Calculated properties

PET-MAD-S 1.6 (machine-learned potential) gives a (110) slab of tiemannite (mercury(II) selenide) (slab thickness = 6.6 Å) a surface energy γ of 0.2 J/m2.
DFT (LDA) predicts that wurtzite-derived magnesium germanium nitride(010) (slab thickness = 13.3 Å) (remark: doubtful: it includes the strain energy of another functional's geometry) has a surface energy γ of 2.0 J/m2.
DFT-PBE gives cubic intermetallic NiCu(110) (space group Pm-3m) (slab thickness = 8.0 Å) a surface energy γ of 1.7 J/m2.
MACE-MPA-0 (machine-learned potential) gives a neutral vacancy on the Mo sublattice in orthorhombic ordered W0.5Mo0.5N (space group Pmm2) (32-atom cell, μi = μi(pure element)) an E_form of 0.1 eV.
DFT-PBE gives a neutral vacancy on the Te sublattice in cubic stannous telluride (supercell of 32 atoms, under tellurium-rich conditions) (remark: doubtful: it includes the strain energy of another functional's geometry) an E_form of 1.7 eV.
DFT-PBEsol predicts that hexagonal intermetallic Cu3Sn(10-10) (space group P63/mmc) (slab thickness = 9.7 Å) has an electronic density of states near the Fermi level (within about 0.2 eV) of 0.382 states/eV per atom.
In experiments on GaSe (P-6m2), the optical gap is 2.4 eV (film, 2 layers, photoluminescence). HSE06@PBE gives a sheet of GaSe (space group P-6m2) (2 layers) a calculated E_gap of 2.2 eV.
DFT-PBEsol gives Ir substituting for Pt (next to 4 Co and 8 Cu) in Co3Pt2Cu3 (space group P4mm) (25% Ir) an electronic density of states near the Fermi level (within about 0.4 eV) of 0.921 states/eV per atom, a spin polarisation near the Fermi level of -45.10 %, a net μ_spin per cell of 12.11 μB and a max. atomic spin moment ms of 1.749 μB.
DFT-r2SCAN predicts that the (0001) surface of β-MoSi2 (space group P6222) (13.1 Å film) (remark: doubtful: it includes the strain energy of another functional's geometry) has a surface energy γ of 2.1 J/m2.
DFT-r2SCAN gives tetragonal strontium copper arsenide SrCu2As2(100) (space group I4/mmm) (slab thickness = 8.3 Å) an electronic density of states near the Fermi level (within about 0.2 eV) of 0.259 states/eV per atom.
DFT-PBE gives a Sb-for-Si substitution (site 1 of 8) in monoclinic ordered Ge0.2Si0.8 (space group Cm) (sublattice concentration 1/24) an a of 6.832 angstrom, a unit-cell edge length b of 3.932 angstrom, a c-axis length of 16.14 angstrom, a ⟨d⟩ from the doped site to its 4 NNs of 2.605 angstrom and a relative change in mean atomic volume of 1.655 %.
rigid-ion Morse (force field) predicts that rhombohedral Mg2TiGeO6 (space group R3) has a Voigt–Reuss–Hill shear modulus of 89.41 GPa, a Hill Young's modulus EH of 230.6 GPa and an ω_max(Γ) of the simulation cell of 818.1 cm-1.
As measured, Hf (P63/mmc) has a volume of 22.35 Å³/atom (diffraction). DFT-PBEsol predicts that hcp hafnium metal has an atomic volume of 22 Å³ per atom.
DFT (LDA) predicts that a two-dimensional crystal of Ge4STe2Se has a VBM depth below vacuum of 4.3 eV.
DFT-r2SCAN gives Si substituting for Al (site 3 of 3) in GaAlN2 (space group P3m1) (16.7% Si) an a of 3.152 angstrom, a c-axis length of 15.26 angstrom, a ⟨d⟩ from the doped site to its 4 NNs of 1.856 angstrom and a relative change in mean atomic volume of 0.299 %.
DFT-PBEsol predicts that In substituting for Pb in PbCdSSe (space group R3m) (1 in 7) (remark: doubtful) has an energy of substitution of 0.4 eV.
DFT-PBEsol gives rhombohedral ordered RuTe1.25Se0.75 (space group R3) a Voigt–Reuss–Hill shear modulus of 87.48 GPa, a Hill Young's modulus EH of 216.7 GPa, an ω_max(Γ) of the simulation cell of 265.5 cm-1, an E_mix (ref. RuTe2 and RuSe2, both Pa-3) of 28.01 meV per atom, a νH of 0.239 and a longitudinal wave velocity of the polycrystalline aggregate of 5.366 km s⁻¹.
PET-OMat-S (machine-learned potential) predicts that tetragonal barium copper cobalt arsenide BaCuCoAs2 (space group I-4m2) has a lowest zone-center optical phonon frequency (negative if imaginary) of 76.80 cm-1.
WC gives the (0001) surface of rhombohedral Sb (space group R-3m) (7.4 Å film) (remark: doubtful: the k-mesh, or the interpolation on it, may be too coarse) an electronic density of states near the Fermi level (within about 0.2 eV) of 0.093 states/eV per atom.
DFT-PBE predicts that trirutile-type magnesium ditantalate(001) (slab thickness = 13.8 Å) has a VBM depth below vacuum of 7.6 eV.
optB86b-vdW gives a two-dimensional crystal of monoclinic TaSn2S3Se3 (space group Cm) (number of layers: 2) (remark: doubtful) an E_vac − EF of 5.6 eV.
DFT-PBE gives a neutral W-on-Al antisite (site 2 of 5) in trigonal ordered W0.5Mo0.5Al5 (space group P312) (36-atom cell, μi = μi(pure element)) an E_form of 1.0 eV.
DFT-HSE06 gives hexagonal lithium iron nitride LiFeN (space group P63mc) a calculated E_gap of 0.9 eV.
DFT-PBEsol gives tetragonal ordered Hf0.5Ti0.5N (space group P4/mmm) an atomic volume of 10 Å³ per atom.